DFT results

1. BaAl3Ge [P4/mmm]: DFT (r2SCAN) density 4.09 g/cm³, energy above competing phases 48 meV/atom, cohesive energy 3.68 eV/atom, states at Fermi level 0.28 per eV per atom
2. Sr₃AgAsO₆ [R-3c], (11-20) face: DFT (r2SCAN) surface energy 0.97 J/m2
3. Cr₂ZrTe₄ [P2₁/m]: r²SCAN+rVV10 formation energy -0.67 eV/atom
4. ordered Ga₀.₂Al₀.₈N [P6₃mc]: r²SCAN+rVV10 calculated band gap 3.98 eV
5. Sr₃Ca₄O₅(O₂)₂ [I4/mmm], (001) face: DFT (r2SCAN) ionization energy 5.18 eV
6. Ir₉Zn₅GaSi₃ [P3m1]: DFT (r2SCAN) volume 13.2 Å³/atom
7. β-GaSe [P6₃/mmc]: hybrid DFT (HSE06) calculated band gap 1.67 eV; vs observed: band gap 2.0 eV
8. Ca3CdF8 [Pm-3m]: DFT (r2SCAN) volume 13.3 Å³/atom
9. Y5Ta2O12 [C2/m], (11-1) surface: r²SCAN+rVV10 work function 2.85 eV
10. Mn₂Pt₂Cu₃ [C2/m]: DFT (r2SCAN) density 12.10 g/cm³, cohesive energy 4.52 eV/atom, states at Fermi level 0.277 per eV per atom
11. Mg₁₅Sn₁₆GeBP₃₁ [P1]: r²SCANh volume 24.4 Å³/atom
12. SnWO₄ [Pnna]: r²SCAN+U calculated band gap 1.60 eV; vs observed: band gap 1.7 eV (α, orthorhombic)
13. Zn₂(NH₂)F₃ [Pmn2₁]: hybrid DFT (HSE06) formation energy -1.58 eV/atom
14. AgGaGe₂O₆ [C2/c], (22-1) face: DFT (r2SCAN) surface energy 0.97 J/m2
15. TaCuGa₂ [P4/mmm]: DFT (r2SCAN) bulk modulus 160 GPa
16. Cs₂NH₂ [C2]: r²SCAN+rVV10 formation energy -0.33 eV/atom